First-principles data

crystal & symmetry & case & theory & remark & result & lab value \\
\hline
Mn$_3$Co$_3$Ni$_4$ & No. 99 & - & PBE & - & density of states within about 0.2 eV of the Fermi level 1.358 states/eV per atom; spin polarisation near the Fermi level 8.73 %; largest spin moment on one atom 1.881 μB & - \\
ZrN (zirconium nitride) & No. 225 & on the lattice of TiN & PBE & - & density of states within about 0.2 eV of the Fermi level 0.264 states/eV per atom; mean Fermi velocity 12.03 10⁵ m/s & - \\
ScFeGe & No. 189 & +0.5% biaxial strain in the (10-10) plane & PBE & - & density of states within about 0.2 eV of the Fermi level 1.011 states/eV per atom; spin polarisation near the Fermi level -47.81 %; largest spin moment on one atom 2.049 μB; energy relative to the unstrained cell 0.313 meV/atom; mean in-plane stress, positive in tension 0.784 GPa & unstrained ScFeGe (hexagonal Fe2P-type, P-62m): ordered moment = 0.53 μB (single crystal, for Fe, 4 K, single-crystal neutron diffraction) \\
EuTlSSe & No. 160 & on the lattice of YbTlSSe & r2SCAN & doubtful & density of states within about 0.2 eV of the Fermi level 0.768 states/eV per atom; spin polarisation near the Fermi level 54.84 % & - \\
MnNiAl$_2$ & No. 123 & - & PBE & - & density of states within about 0.2 eV of the Fermi level 0.564 states/eV per atom; mean Fermi velocity 3.583 10⁵ m/s; spin polarisation near the Fermi level -34.35 %; largest spin moment on one atom 1.347 μB & - \\
Fe2PtNi & Cmmm & -1% biaxial strain in the (010) plane & PBE & - & density of states within about 0.2 eV of the Fermi level 0.613 states/eV per atom; spin polarisation near the Fermi level -36.61 %; largest spin moment on one atom 2.711 μB & - \\
TiTaC$_2$ & No. 123 & +1% uniaxial strain along [100] & WC & - & density of states within about 0.2 eV of the Fermi level 0.298 states/eV per atom; mean Fermi velocity 6.832 10⁵ m/s & - \\
ScCl (scandium monochloride) & No. 166 & - & PBE+D2 & - & density of states within about 0.2 eV of the Fermi level 1.739 states/eV per atom; mean Fermi velocity 0.930 10⁵ m/s & - \\
HfWGe2Si2 & C2 & - & r2SCAN & - & density of states within about 0.2 eV of the Fermi level 0.191 states/eV per atom & - \\
Au$_3$P (gold(I) phosphide) & No. 164 & - & PBEsol & - & density of states within about 0.2 eV of the Fermi level 0.301 states/eV per atom & - \\
Hf$_3$WC$_4$ & No. 221 & - & LAK & - & density of states within about 0.2 eV of the Fermi level 0.258 states/eV per atom & - \\
GdInPb & No. 194 & - & PBE & doubtful & density of states within about 0.2 eV of the Fermi level 1.453 states/eV per atom; spin polarisation near the Fermi level -42.07 % & - \\
NbMoN$_2$ & No. 156 & at 8 GPa & PBEsol & - & density of states within about 0.2 eV of the Fermi level 0.610 states/eV per atom; mean Fermi velocity 3.091 10⁵ m/s & - \\
SnCSi & No. 8 & - & PBEsol & - & density of states within about 0.2 eV of the Fermi level 0.178 states/eV per atom & - \\
Ti$_2$Si$_3$C$_3$Sn$_2$ & No. 160 & - & TPSS & - & density of states within about 0.2 eV of the Fermi level 0.464 states/eV per atom; spin polarisation near the Fermi level 4.90 %; largest spin moment on one atom 0.464 μB & - \\
ordered W$_{0.5}$Mo$_{0.5}$N & No. 156 & -4.5% biaxial strain in the (0001) plane, other dimensions held & PBEsol & - & density of states within about 0.2 eV of the Fermi level 0.565 states/eV per atom; energy relative to the unstrained cell 97.99 meV/atom; mean in-plane stress, positive in tension -33.30 GPa & - \\
CsLaAl$_2$Ge$_2$ & No. 25 & - & PBE & - & density of states within about 0.2 eV of the Fermi level 0.610 states/eV per atom & - \\
NiPt & R-3m & - & LDA & - & density of states within about 0.2 eV of the Fermi level 1.643 states/eV per atom; mean Fermi velocity 3.092 10⁵ m/s; spin polarisation near the Fermi level -65.27 %; largest spin moment on one atom 0.759 μB & Ni0.5Pt0.5 (alloy, Fm-3m): ordered moment = 0.28 μB (for Ni, magnetic diffuse neutron scattering) \\
MgAgB$_2$ & No. 187 & at 6 GPa & PBE+D4 & - & density of states within about 0.2 eV of the Fermi level 0.247 states/eV per atom; mean Fermi velocity 8.295 10⁵ m/s & - \\
Ti$_4$C$_3$ & No. 166 & - & RPBE & - & density of states within about 0.2 eV of the Fermi level 0.777 states/eV per atom & - \\
RuNiCuAl & No. 99 & -1% uniaxial strain along [001] & WC & - & density of states within about 0.2 eV of the Fermi level 0.995 states/eV per atom; mean Fermi velocity 2.582 10⁵ m/s; energy relative to the unstrained cell 0.568 meV/atom; uniaxial stress, positive in tension -1.371 GPa & - \\
MnVC$_2$ & No. 38 & - & PBE & - & density of states within about 0.2 eV of the Fermi level 0.673 states/eV per atom; mean Fermi velocity 2.928 10⁵ m/s; spin polarisation near the Fermi level -25.29 %; largest spin moment on one atom 0.648 μB & - \\
ordered Sn$_{0.3}$Ge$_{0.4}$Si$_{0.3}$ & No. 8 & -3% biaxial strain in the (001) plane & LDA & - & density of states within about 0.2 eV of the Fermi level 0.105 states/eV per atom; energy relative to the unstrained cell 18.78 meV/atom; mean in-plane stress, positive in tension -3.988 GPa & - \\
LuHg & No. 221 & on the lattice of LuAu & r2SCAN & - & density of states within about 0.2 eV of the Fermi level 0.565 states/eV per atom; mean Fermi velocity 6.119 10⁵ m/s & - \\